First-principles data

HSE06@PBE gives a two-dimensional crystal of WS$_2$ (tungsten disulfide) (isotropic in-plane strain of +1%) a theoretical direct gap E$_g$,dir of 2.190 eV.
HSE03 gives Ge$_3$SeTe$_2$ (space group C2/m) (at 4 GPa) a theoretical direct gap E$_g$,dir of 0.170 eV.
HSE06@PBE predicts that SnSi$_2$Ge$_3$ (space group Imm2) (-2% strain applied along the [010] axis) has a theoretical direct gap E$_g$,dir of 1.099 eV.
B3LYP predicts that SnTiS$_2$Se$_2$ (space group P3m1) (under biaxial strain of +1% in the (0001) plane) (remark: doubtful: the step to a band edge, which was taken from another method's bands, may not hold here) has a theoretical direct gap E$_g$,dir of 1.474 eV.
HSE06@PBE predicts that PbSnBr4 (space group P4/nmm) has a theoretical direct gap E$_g$,dir of 2.486 eV.
GGA-PBEsol gives Mg$_2$Zn$_2$STe$_3$ (space group Pm) (under biaxial strain of +1.6% in the (001) plane, other dimensions fixed) a theoretical direct gap E$_g$,dir of 0.518 eV.
GGA-PBE predicts that a two-dimensional crystal of BiSbSTe$_2$ has a theoretical direct gap E$_g$,dir of 1.067 eV.
HSE06@PBE predicts that Ga$_3$AlP$_2$As$_2$ (space group Pm) (under biaxial strain of +0.8% in the (001) plane) has a theoretical direct gap E$_g$,dir of 1.835 eV.
GGA-PBE gives Bi2O2S (space group I4/mmm) (on the lattice of Bi2O2Se) a theoretical direct gap E$_g$,dir of 1.348 eV.
revTPSS gives InGa$_2$AlO$_6$ (space group R3) (under biaxial strain of +2.4% in the (0001) plane, other dimensions fixed) a theoretical direct gap E$_g$,dir of 2.422 eV.
GGA-PBEsol predicts that Ga$_3$Al$_2$Sb$_5$ (space group I-4m2) has a theoretical direct gap E$_g$,dir of 0.168 eV. Measurements on Al0.4Ga0.6Sb (alloy, F-43m) find a band gap of 1.16 eV (300 K, cast ingot, p-type 8.6e17 to 2.8e18 cm-3, optical).
GGA-PBEsol predicts that Mg$_3$Cd$_3$As$_4$ (space group P-42m) (lattice fixed to that of Mg$_3$Cd$_3$P$_4$) (remark: doubtful: the gap is so narrow that the bands may be crossed or inverted) has a theoretical direct gap E$_g$,dir of 0.106 eV.
HSE06@PBE predicts that chalcopyrite zinc silicon arsenide (under biaxial strain of -2% in the (100) plane) has a theoretical direct gap E$_g$,dir of 1.560 eV. Experiment gives unstrained ZnSiAs2 (chalcopyrite, I-42d) a smallest direct gap of 2.13 eV (298 K).
r²SCAN predicts that MgTaNbO$_6$ (space group P-42$_1$m) has a theoretical direct gap E$_g$,dir of 2.846 eV.
r²SCAN predicts that Pb$_6$S$_5$Se (space group C2/m) (at 2 GPa) has a theoretical direct gap E$_g$,dir of 0.562 eV.
GGA-PBE predicts that Na$_2$SrSnO$_4$ (space group P-6m2) (uniaxially strained by +1.6% along [0001], zero transverse strain) has a theoretical direct gap E$_g$,dir of 1.143 eV.
HSE03 gives a two-dimensional crystal of WMoO$_6$ (isotropic in-plane strain of -1.5%) a theoretical direct gap E$_g$,dir of 2.814 eV.
GW (G0W0@PBE) predicts that smithsonite (zinc carbonate) has a theoretical direct gap E$_g$,dir of 6.849 eV.
rev-vdW-DF2 gives Ge$_2$SSe (space group Pmn2$_1$) a theoretical direct gap E$_g$,dir of 1.079 eV. In the lab, Ge2SSe (alloy, Pnma) shows a smallest direct gap of 1.38 eV (polarised absorption and photoreflectance).
HSE06@PBE predicts that Li$_4$Cl$_3$Br (space group Cmmm) (uniaxially strained by -3% along [100], zero transverse strain) has a theoretical direct gap E$_g$,dir of 6.803 eV.
B3LYP predicts that wurtzite gallium antimonide has a theoretical direct gap E$_g$,dir of 0.948 eV. In the lab, GaSb (P63mc) shows a band gap of 0.84 eV (nanostructure, monochromated valence EELS onset).
r2SCAN+SOC gives ScN (scandium nitride) (space group Fm-3m) (lattice fixed to that of NbN) a theoretical direct gap E$_g$,dir of 1.151 eV. When unstrained ScN (rock-salt, Fm-3m) is measured, the smallest direct gap is 2.1 eV.
HSE03 gives MgSnN$_2$ (magnesium tin nitride) (space group P3m1) a theoretical direct gap E$_g$,dir of 0.529 eV. When MgSnN2 (alloy, Fm-3m) is measured, the band gap is 2.3 eV.
GGA-PBEsol predicts that Cu$_2$AlGaO$_4$ (space group Imm2) (under biaxial strain of +0.5% in the (001) plane) has a theoretical direct gap E$_g$,dir of 1.447 eV.